At the MACE-MPA-0 (machine-learned potential) level, A-type Nd2O3 shows an atomic volume of 15.6 Å^3/atom. Experimentally, Nd2O3 (P321) has a volume of 15.35 Å³/atom (diffraction). According to GGA-PBEsol, Co5CuTi6 [#65] (under biaxial strain of +2% in the (100) plane) has a longest Ti–X distance (X = first-shell neighbor) of 2.637 Å and an ε_zz (z normal to the (100) plane) of -2.193 %. According to HSE06 hybrid DFT, Ni2RhAl5 [#44] has an atomic volume of 13.1 Å^3/atom. At the MACE-MPA-0 (machine-learned potential) level, La2RuAlO6 [#148] shows a lowest q = 0 optical phonon frequency ν_opt (minus sign if imaginary) of 59.48 cm^-1.